DFT results

tetragonal V$_2$HfC in I4/mmm, tetragonal | r²SCAN | volume 13.7 Å³/atom
Sc4MnRh6Si6 in Im-3m, no spin | r²SCAN | volume 14.9 Å³/atom
trigonal GaFeNiZnO$_5$ in P3m1, trigonal | r2SCAN+U | volume 10.6 Å³/atom
orthorhombic PdBiLaS$_5$ in Pmc2$_1$, orthorhombic | r2SCAN+rVV10 | volume 21.0 Å³/atom
orthorhombic Bi$_4$Ag$_2$PdLa$_2$ in Amm2, orthorhombic | r2SCAN+rVV10 | volume 26.4 Å³/atom
monoclinic Co$_3$Cu$_2$O$_5$ in C2/m, monoclinic | r2SCAN+U | volume 9.8 Å³/atom
wurtzite BeSe | r²SCAN | volume 17.2 Å³/atom
monoclinic WFe$_2$Cu$_2$S$_5$ in P2$_1$/c, monoclinic | r2SCAN+rVV10 | volume 16.9 Å³/atom
tetragonal Hg$_2$Li$_4$O$_3$ in P4/mmm, tetragonal | r²SCAN | volume 13.5 Å³/atom
orthorhombic Ta$_6$ScGe in Cmcm, orthorhombic | r²SCAN | volume 18.4 Å³/atom
orthorhombic TeSeO$_4$ in Pmc2$_1$, orthorhombic | r2SCAN+rVV10 | volume 14.2 Å³/atom [observed: TeSeO4 (P1): volume = 15.14 Å³/atom (diffraction)]
Lu2RuO6 in I4/mmm | r²SCAN | volume 12.4 Å³/atom
FeAlW2O6F6 in R3 | r2SCAN+U+rVV10 | volume 12.3 Å³/atom
rhombohedral Fe$_3$KO$_5$ in R3, rhombohedral | r2SCAN+U | volume 15.6 Å³/atom
rhombohedral SnCoBi$_2$O$_6$ in R$\bar{3}$m, rhombohedral | r2SCAN+U+rVV10 | volume 13.9 Å³/atom
rhombohedral Ta$_2$ZrN$_2$ in R$\bar{3}$m, rhombohedral | GGA-PBEsol | volume 12.6 Å³/atom
orthorhombic perovskite TcSrO$_3$ in Pnma, orthorhombic | HSE | volume 12.3 Å³/atom
hexagonal TiC$_8$ in P6/mmm, hexagonal | r²SCAN | volume 8.9 Å³/atom
AgInO(AsO4) in P-1 | HSE06+D3 | volume 12.6 Å³/atom
orthorhombic NiYCaF$_7$ in Pca2$_1$, orthorhombic | r2SCAN+U | volume 12.4 Å³/atom
tetragonal CuMn$_3$Ba$_2$Ge$_4$ in P4/nmm, tetragonal | r²SCAN | volume 21.5 Å³/atom
monoclinic ScLaSr$_2$O$_5$ in P2$_1$/c, monoclinic | r²SCAN | volume 15.5 Å³/atom
monoclinic Fe$_3$MnF$_{10}$ in P2/c, monoclinic | r2SCAN+U | volume 13.2 Å³/atom
orthorhombic MgGeO$_4$H$_2$ in Fdd2, orthorhombic | HSE06+D3 | volume 7.6 Å³/atom